DFT results

HSE gives rhombohedral Na₂MgC₂O₆ (space group R3̄m, rhombohedral) a volume per atom of 11 Å^3/atom. When Na2MgC2O6 (R-3) is measured, the volume is 10.54 Å³/atom (diffraction).
PET-MAD-S 1.6 (machine-learned potential) predicts that rhombohedral In₃GaAl₃As₇ (space group R3m, rhombohedral) has a volume per atom of 25 Å^3/atom.